Simulation summary

LaScBr4Cl2 (Pm) was studied in SCAN, where its electron effective mass equals 1.96 electron masses. Within PBE, MgSiO3 (magnesium metasilicate) (R32) (uniaxial strain ε = -1.2% along [1-100]) is found to have a lattice constant a of 4.856 Å, a lattice constant c of 12.92 Å, a density of 3.758 g/cm³, a mean distance to the nearest neighbour of 1.848 Å, a shortest distance from Si to its first shell of neighbours of 1.810 Å and a longest distance from Si to its first shell of neighbours of 1.844 Å. In the lab, unstrained MgSiO3 (enstatite, Pbca) shows a density of 3190 kg/m³. Ni4GeSi3 (R3) was studied in PET-OMat-S (machine-learned potential) (remark: without LO-TO splitting), where its highest zone-center phonon equals 358 cm⁻¹. Mn (manganese) (I4/mmm) was studied in PET-OMat-S (machine-learned potential) (remark: doubtful), where its volume equals 11 Å³ per atom. Experimentally, Mn (I-43m) has a volume of 12.21 Å³/atom (298 K, diffraction). Within MS2, a freestanding sheet of InSe (indium monoselenide) (-1.5% in-plane biaxial strain) is found to have a hole mass (harmonic mean over directions) of 5.046 m_e. Pd5CuSn2 (Pmm2) was studied in MACE-MPA-0 (machine-learned potential) (remark: without LO-TO splitting), where its highest zone-center phonon equals 184 cm⁻¹. Sr2FeCoO6 (P4/mmm) was studied in PET-OMat-S (machine-learned potential), where its volume equals 12 Å³ per atom. In6P5As (C222) (-1.6% (001) biaxial strain) was studied in GFN1-xTB (tight binding), where its energy relative to the unstrained cell equals 3.197 meV/atom and its mean in-plane stress, positive in tension equals -1.207 GPa. Within PBE, RbAsF6 (R-3) (at 3 GPa) is found to have a lattice constant a of 5.333 Å, a density of 3.794 g/cm³, a mean distance to the nearest neighbour of 1.924 Å, a shortest distance from F to its first shell of neighbours of 1.769 Å, a longest distance from F to its first shell of neighbours of 1.769 Å and a change in volume of -16.59 %. Within r2SCAN, In2AsSb (P-4m2) (same cell size and shape as In2PSb) is found to have a mean distance to the nearest neighbour of 2.668 Å and a mean distance from the As site to its 4 nearest neighbours of 2.637 Å. SnGe5Si2 (P3m1) (uniaxial strain ε = -1.5% along [0001]) was studied in RPBE, where its density of states within about 0.2 eV of the Fermi level equals 0.064 states/eV per atom. Within SevenNet-0 (machine-learned potential), Bi4PO4I (C2/m) is found to have a bulk modulus of 51 GPa. Within vdW-DF-cx, WMo3O12 (Pm) (uniaxial ε_[100] = +1.5%, ε_⊥ = 0) is found to have a hole mass (harmonic mean over directions) of 1.785 m_e. NaSbF6 (sodium hexafluoroantimonate) (Fm-3m) (uniaxial strain ε = -0.8% along [110]) was studied in RPBE (remark: doubtful), where its hole mass (harmonic mean over directions) equals 5.235 m_e. Within LDA (VWN), PdNiTe4 (P2/m) (+3% (001) biaxial strain) is found to have a density of states within about 0.2 eV of the Fermi level of 0.509 states/eV per atom. TiPtSi2 (Pmn21) (-0.75% (001) biaxial strain) was studied in r2SCAN, where its calculated band gap equals 0.0 eV. AgTlTe2 (I-4m2) was studied in r2SCAN+rVV10 (remark: doubtful), where its density of states within about 0.2 eV of the Fermi level equals 0.343 states/eV per atom. Mg5Cd3S8 (P222) was studied in PBEsol, where its density equals 3.182 g/cm³, its mean distance to the nearest neighbour equals 2.459 Å, its lattice constant a equals 5.695 Å, its lattice constant b equals 5.726 Å and its lattice constant c equals 11.45 Å. MgY2NiCu (Cmmm) was studied in optB86b-vdW, where its density of states within about 0.2 eV of the Fermi level equals 0.720 states/eV per atom. Within PBEsol, Ba2AsNbO6 (P4/mmm) is found to have a volume of 14 Å³ per atom. SiO2 (P6222) (-3% biaxial strain in the (0001) plane) was studied in PBE, where its calculated band gap equals 6.2 eV. In experiments on unstrained SiO2 (quartz, P3121), the band gap is 9.0 eV (approximate). Sn5S3Se7 (Cm) was studied in PET-OMat-S+D3(BJ) (machine-learned potential), where its formation energy equals -0.4 eV per atom. Within PBEsol, SrZrO3 (strontium zirconate) (P4mm) is found to have a volume of 14 Å³ per atom. In the lab, SrZrO3 (Pnma) shows a volume of 13.79 Å³/atom (diffraction). A freestanding sheet of W2MoS3Se3 (uniaxial strain of -1.2% in the sheet plane, transverse to the shortest primitive vector) was studied in PBEsol, where its energy relative to the unstrained cell equals 1.969 meV/atom and its uniaxial stress, positive in tension equals -1.632 N/m. Within PBE, Li2PbMgP2O8 (P-3) (uniaxial strain ε = -1.6% along [11-20]) is found to have a calculated smallest direct gap of 4.879 eV. MgTiO3 (magnesium titanate) (C2/c) was studied in PW91 (remark: doubtful: it includes the strain energy of another functional's geometry), where its formation energy equals -2.9 eV per atom. Experiment gives MgTiO3 (geikielite, rhombohedral, R-3) a formation enthalpy of -1573 kJ/mol, or -3.2601 eV/atom (298 K). RuPdZnPb (P4mm) was studied in PBEsol, where its lowest optical phonon at the zone centre (negative if imaginary) equals 86.79 cm⁻¹. Within HSEsol, MnTe (manganese telluride) (P63/mmc) (remark: not the ground state) is found to have a magnetic moment of 2.2 μB per atom. Al2Rh (P4/mmm) (+4.5% shear deformation between [100] and [001]) was studied in PET-OMat-S (machine-learned potential), where its energy relative to the unstrained cell equals 6.029 meV/atom and its shear stress equals 2.527 GPa. Within PBEsol, ZrTiO4 (Cmmm) (+1% biaxial strain in the (001) plane, other dimensions held) (remark: doubtful) is found to have an electron effective mass of 0.90 electron masses. Within PBE+U, Tl2PdFeF7 (Imma) is found to have a formation energy of -2.1 eV per atom. InB6N7 (Fmm2) was studied in GFN1-xTB (tight binding), where its volume equals 10 Å³ per atom.